Calculated properties

Mg2RhPd in Fm-3m
functional: r2SCAN
calculated band gap E_g: 0.00 eV

PbSb2O6-type CaSb2O6
functional: HSE06
calculated band gap E_g: 4.78 eV
experiment: band gap = 3.6 eV (layered structure)

Ga7Te10 in R32
functional: HSE06
calculated band gap E_g: 1.59 eV

GaZnSbTe in Pmm2
functional: DD-r2SCANH with spin-orbit coupling
calculated band gap E_g: 1.14 eV

CrAsO4 in I4_1md
functional: HSE06
calculated band gap E_g: 2.32 eV

AlGaCd2As2S2 in P2_1
functional: G0W0 with spin-orbit coupling
calculated band gap E_g: 2.12 eV

Na3SbO in P-1
functional: r2SCAN
calculated band gap E_g: 1.07 eV

RbCa2Mo2O8(OH)·H2O in P1
functional: HSE06
calculated band gap E_g: 5.17 eV

Na2Li6CeO6 in R-3
functional: r2SCAN
calculated band gap E_g: 2.75 eV

Hf5KSe8 in C2/m
functional: r2SCAN
calculated band gap E_g: 0.00 eV

GaAgP2S6 in P312
functional: HSE06
calculated band gap E_g: 2.16 eV

TaBiBa2O6 in R-3
functional: HSE06
calculated band gap E_g: 3.61 eV
experiment: TaBiBa2O6 (R-3): band gap = 3.2 eV (film, 40 nm, optical absorption)

Sc6BiSe4 in Cmcm
functional: HSE06
calculated band gap E_g: 0.00 eV

Zn3BeSr2P4 in P-3m1
functional: r2SCAN
calculated band gap E_g: 0.96 eV

La6GeTe7 in R3
functional: HSE06
calculated band gap E_g: 0.87 eV

Ba3PtAu2Al9 in P4/nmm
functional: r2SCAN
calculated band gap E_g: 0.00 eV

CdMg3BaTe5 in P2_13
functional: HSE06
calculated band gap E_g: 2.66 eV

MoIn26P27 in F-43m
functional: HSE06
calculated band gap E_g: 0.70 eV

Pd5Bi2Te6Br2 in P-3m1
functional: r2SCAN+rVV10
calculated band gap E_g: 0.00 eV

BiKTeS in F-43m
functional: HSE06
calculated band gap E_g: 1.99 eV

ZnTe
functional: HSE06
calculated band gap E_g: 2.32 eV
experiment: band gap = 2.26 eV

CsPb30Se30Br in R-3
functional: HSEsol
calculated band gap E_g: 0.78 eV

BiSn12Zn12As6P17 in C2
functional: r2SCANh
calculated band gap E_g: 1.35 eV

Na2B5C2N3 in C222_1
functional: HSE06
calculated band gap E_g: 1.90 eV

KCuSi4O9 in C2/m
functional: r2SCAN
calculated band gap E_g: 3.04 eV

RaSr2O6 in C2/c
functional: r2SCAN
calculated band gap E_g: 3.49 eV

α-SnS, start: r²SCAN
functional: GW (G0W0@r2SCAN)
calculated band gap E_g: 1.38 eV
experiment: band gap = 1.01 eV (powder, diffuse reflectance spectroscopy)

Pt2TlSe3 in P-3m1
functional: HSE06
calculated band gap E_g: 0.99 eV

Mn2K3H2Cl5 in Immm
functional: r2SCANh
calculated band gap E_g: 4.06 eV

Be2TeSe in Pmc2_1
functional: HSE06
calculated band gap E_g: 3.10 eV

Si3O6S in P2_1
functional: HSE06
calculated band gap E_g: 3.32 eV

Cs4Ga2NH4O2F7 in P1
functional: HSE06
calculated band gap E_g: 5.07 eV